Calculated properties

| Crystal | Symmetry | Theory | Theoretical direct band gap [eV] | observed |
|---|---|---|---|---|
| MgZn3O4 | I4/mmm | HISS | 5.471 | Mg0.25Zn0.75O (alloy, wurtzite, P63mc): band gap = 3.8 eV (film, 300 K, optical absorption) |
| rhombohedral KLi2AsBr6 | R-3 | HSEsol | 4.038 | - |